Simulation summary

- CdTl2SiSe4 in I-42m: PET-OMat-S (machine-learned potential) average volume per atom 28.6 Å³/atom
- ZnNiSc2Si2 in Pmm2: PBEsol (remark: doubtful: it relaxed to a cell whose proportions differ from the given one's by over 8%) average volume per atom 15.3 Å³/atom
- SiS2 in Pnnm: LDA average volume per atom 16.3 Å³/atom [measured: SiS2 (I-42d): volume = 21.34 Å³/atom (diffraction)]
- ordered Ge0.25Si0.75 in Cmcm, under biaxial strain of -1.5% in the (001) plane: GFN1-xTB (tight binding) average volume per atom 22.1 Å³/atom